Computed values

formula; space group; system; functional; remark; theoretical Eg^dir [eV]; expt.
SnSiO3; R-3; -; evGW0@r²SCAN; -; 4.940; -
Cs5F4Cl; C2/m; -; hybrid DFT (HSE06); -; 6.457; -
K3CdH5; I4/mcm; -; HISS; -; 5.059; -
wurtzite ZnS; P63mc; +2.25% uniaxial strain along [1-100]; SCAN0; -; 4.339; unstrained ZnS (2H, P63mc): band gap = 3.91 eV (2 K, gap at Gamma)
B2S3; Cmc21; under uniaxial strain of +0.5% in the [100] direction; hybrid DFT (HSE06); -; 3.057; -
ordered Mg0.5Cd0.5S0.5Se0.5; Pmm2; -; hybrid DFT (HSE06); -; 2.632; -
Ca4SeSF4; C2/m; -; HISS; -; 4.657; -
stannite-type Cu2ZnSiTe4; -; -; B3LYP; -; 1.260; band gap = 1.47 eV (stannite, 300 K, direct)
TaRuAs; F-43m; -1.5% biaxial strain in the (111) plane; DFT (r2SCAN); -; 1.311; -
ordered Sc0.75In0.25N; Pm-3m; under 2.5 GPa; HSE12s; -; 1.952; -
ordered Si0.5Ge0.5; P-3m1; (0001)-plane biaxial strain: -0.75%; TPSS; doubtful: the gap is so narrow that the bands may be crossed or inverted; 0.295; -
baddeleyite (ZrO2); -; under 5 GPa; hybrid DFT (HSE06); -; 5.471; ZrO2 (monoclinic, P21/c) at ambient pressure: smallest direct gap = 5.3 eV (electron energy loss spectroscopy)